compound; space group; case; functional; remark; calculated Eg [eV]; experimental value
VTaS5; Pmm2; -; DFT-LDA; -; 0.00; -
cubic CdTe; -; -; LDA+SOC; -; 0.21; band gap 1.5 eV (bulk)
HfPbO3; Amm2; -; DFT (PBE); -; 2.68; HfPbO3 (perovskite, Pbam): band gap 3.4 eV (optical measurement)
AlGa3Sb3As; Amm2; +2.4% biaxial strain in the (001) plane, other dimensions held; r2SCAN meta-GGA; doubtful: so small a gap may close between the k-points; 0.04; -
Tl6PSbO6; Cm; -; HSE06@PBE; -; 1.06; -
GaInAsSb; Pmm2; -; DFT (PBE); -; 0.00; -
AlGaSb2; P-4m2; -3% biaxial strain in the (001) plane, other dimensions held; HSE06@PBE; -; 0.99; -
LiIrZn2; Fm-3m; -; DFT (PBEsol); -; 0.00; -
SnCdS2; P4/nmm; at 2 GPa; r2SCAN meta-GGA; -; 0.00; -
CuP2; P21/c; +1.6% uniaxial strain along [010]; DFT (PBEsol); -; 0.76; unstrained CuP2 (P21/c): band gap 1.55 eV (optical absorption edge at room temperature)
WMo2; Fmmm; -; rev-vdW-DF2; -; 0.00; -
hexagonal BN; -; +1.2% uniaxial strain along [1-100]; GW (G₀W₀@PBE); -; 5.01; unstrained BN (hexagonal, P63/mmc): band gap 5.9 eV (direct)
anatase-type SnO2; -; -; PBE0; -; 3.98; SnO2 (tetragonal): band gap 3.6 eV (bulk value)
Al3BiO6; R3; -; DFT (PBEsol); -; 2.63; -
SnSi3O8; P2/m; +1.6% biaxial strain in the (001) plane; DFT-LDA; -; 2.83; -
CrNbO4; I-4m2; +1% biaxial strain in the (110) plane; HSEsol; -; 1.91; unstrained CrNbO4 (alloy, P42/mnm): band gap 2.39 eV (UV-vis diffuse reflectance)
Ba2STe; R-3m; -1.5% biaxial strain in the (0001) plane; revTPSS; -; 1.55; -
OsMoSe2Te2; P2/m; -; DFT-LDA; -; 0.00; -
ZrSiC2; R3m; -; HSE06 hybrid DFT; -; 1.70; -
PdPtCo2; Pmmm; +1.5% biaxial strain in the (001) plane, other dimensions held; DFT (PBEsol); -; 0.00; -
cubic Ag2O; -; -; PBE+D4; -; 0.00; band gap 1.2 eV (approximate value)
CaMg2PBi; P3m1; +3.6% biaxial strain in the (11-20) plane; DFT (PBE); -; 0.23; -
YGaAl2O6; R32; -; GLLB-SC; -; 4.98; -
CdAlInO4; R3m; -; HSE06 hybrid DFT; -; 2.54; -